Computed values

1. BaSrGa4O8 (space group P1, #1): HSE06+BSE n_BSE(589 nm) 1.922
2. Sn2Pb2SeTe3 (space group C2/m, #12): DFT-PBEsol formation energy from the elements -0.36 eV per atom
3. Sc2FeAl4Sn2 (space group I4/mmm, #139): DFT (LDA) atomic volume 18.1 Å3/atom
4. Ag4TeSe5 (space group I4/m): DFT-PBEsol DOS within ~0.2 eV of E_F 0.474 states/eV per atom
5. Mg6SeS2Te3 (space group P31m, #157), ε_biax = +1% in the (0001) plane: DFT-PBEsol strain energy 1.149 meV per atom, avg. in-plane stress (+ = tension) 0.659 GPa
6. YCuO3 (space group R-3c, #167): hybrid DFT (HSE06) (remark: doubtful: it includes the strain energy of another functional's geometry) formation energy from the elements -1.87 eV per atom
7. SnGe3S4 (space group R-3m, #166): HLE17 calculated E_g 0.28 eV; vs measured: Ge0.75Sn0.25S (Pnma): band gap = 1.4 eV (nanostructure, diffuse reflectance)
8. ScTi4In5 (space group P4/mmm, #123): PET-OMat-S (machine-learned potential) second-order elastic constant C44 71.03 GPa, ν_H 0.266, v_L (polycrystal) 4.669 km s⁻¹, polycrystalline transverse sound velocity 2.638 km s⁻¹, Debye temperature from elastic constants 322.7 K
9. MnFe2Co (space group I4/mmm, #139): MEAM (force field) second-order elastic constant C44 94.31 GPa, ν_H 0.352, v_L (polycrystal) 5.730 km s⁻¹, polycrystalline transverse sound velocity 2.737 km s⁻¹, Debye temperature from elastic constants 403.9 K
10. 4H-SiC, +4.5% [1-100]/[11-20] shear strain: hybrid DFT (HSE06) calculated lowest direct bandgap 4.203 eV, directionally averaged hole effective mass (harmonic mean) 0.630 m_0, strain energy 13.49 meV per atom, τ_shear 9.354 GPa; vs measured: unstrained SiC (3C, F-43m): smallest direct gap = 6.0 eV (298 K); unstrained SiC (4H, P63mc): hole mass = 1 m_e (300 K)
11. MgCu2Cl6 (space group C2/m, #12): hybrid DFT (HSE06) highest spin magnetic moment among all atomic sites 0.688 μB
12. FeZr2Ga2 (space group P4/mbm, #127): DFT (r2SCAN) DOS within ~0.2 eV of E_F 0.623 states/eV per atom, electron spin polarization in an energy window around E_F -14.03 %, highest spin magnetic moment among all atomic sites 2.733 μB
13. Al6NP4As (space group P3m1, #156): DFT-PBEsol compression modulus 90 GPa
14. FePtNiSi3 (space group Pmm2): PBEsol+DMFT max. long-lived d moment (PM state) 0.372 μB, maximum instantaneous local moment of a d shell 1.690 μB, quasi-particle mass in units of the bare band mass 1.272
15. NbW4V5 (space group P4/mmm, #123), in the unit cell of NbW4Mo5: DFT (r2SCAN) compression modulus 165 GPa
16. TaSn2PtTe8 (space group P3m1, #156): rev-vdW-DF2 calculated E_g 0.00 eV